Q: What does LDA give for In₂Ga₂STe₃ (P3m1, #156) (ε_biax = -3% in the (0001) plane)?
A: The theoretical Eg is 0.53 eV.

Task: estimate the rVV10 result for HfZrSe₂Te₂ (C2/m, #12) (ε_biax = -0.8% in the (100) plane).
Answer: theoretical Eg 0.00 eV

Task: estimate the HSE06 result for In₂S₃ (I4₁md, #109).
Answer: theoretical Eg 2.92 eV
Experimentally, In2S3 (β, I41/amd) has a band gap of 2.0 eV (direct).

Q: What does r²SCAN give for LuScInF₇ (Amm2, #38)?
A: The theoretical Eg is 4.28 eV.

Task: estimate the r²SCAN result for beta-ErH2 (Fm-3m).
Answer: theoretical Eg 0.00 eV

Task: estimate the DSH result for SiO₂ (Pna2₁, #33).
Answer: theoretical Eg 10.89 eV
Experimentally, SiO2 (phase not stated) has a band gap of 9.0 eV (300 K).

Q: What does r2SCANh give for GaAl₂B₂N₅ (R3m, #160) ((0001) in-plane biaxial strain of -2.25%, no out-of-plane cell relaxation)?
A: The theoretical Eg is 3.54 eV.

Q: What does DSH give for Li₅PS (P4/mmm, #123) (under uniaxial strain of +0.8% in the [001] direction)?
A: The theoretical Eg is 2.55 eV.

Task: estimate the HSE06 result for SrTeO₄ (P2/c, #13).
Answer: theoretical Eg 3.58 eV

Task: estimate the HSE06 result for YBi3O4Se2 (Amm2).
Answer: theoretical Eg 2.16 eV

Q: What does HSE06 give for ScZr₄TiSi₄ (P4/m, #83)?
A: The theoretical Eg is 0.00 eV.

Q: What does HSE06 give for CdO (P4₂/mnm, #136)?
A: The theoretical Eg is 0.91 eV.
Experimentally, CdO (rock-salt, Fm-3m) has a band gap of 0.8 eV (298 K, indirect).

Q: What does HSEsol give for SrCa2Ga4 (Immm) (+3.6% biaxial strain in the (001) plane)?
A: The theoretical Eg is 0.00 eV.

Q: What does HSE06 give for CoCu (Pm3̄m, #221)?
A: The theoretical Eg is 0.00 eV.

Q: What does HSE06+D3(BJ) give for Bi₄Te₄I₃Cl (Cm, #8)?
A: The theoretical Eg is 1.64 eV.

Q: What does GLLB-SC give for rocksalt GaN?
A: The theoretical Eg is 1.83 eV.
Measurements on GaN (2H, P63mc) find a band gap of 3.44 eV (direct).

Q: What does HSE06 give for CdHg₃Zn₄Te₈ (P3m1, #156)?
A: The theoretical Eg is 0.78 eV.

Task: estimate the vdW-DF3-opt2 result for orthorhombic CsPbBr₃ (Pnma, #62).
Answer: theoretical Eg 2.77 eV

Q: What does HSE06 give for KTl₂AlF₆ (Fm3̄m, #225)?
A: The theoretical Eg is 5.89 eV.

Task: estimate the PBE0-1/3 result for SnMgTe₂ (P3m1, #156) (remark: doubtful).
Answer: theoretical Eg 0.96 eV

Task: estimate the PBE0 result for AlB₂P₂As (Imm2, #44) (at 2.5 GPa).
Answer: theoretical Eg 1.64 eV

Q: What does HSE06 give for SrTe (P63/mmc)?
A: The theoretical Eg is 2.63 eV.
Measurements on SrTe (Fm-3m) find a smallest direct gap of 3.6 eV (optical spectroscopy).

Q: What does LDA give for CSi₇ (Pmm2, #25)?
A: The theoretical Eg is 0.00 eV.

Task: estimate the HSE06 result for MnOsAl (P4/nmm, #129) (under uniaxial strain of -1% in the [100] direction).
Answer: theoretical Eg 0.00 eV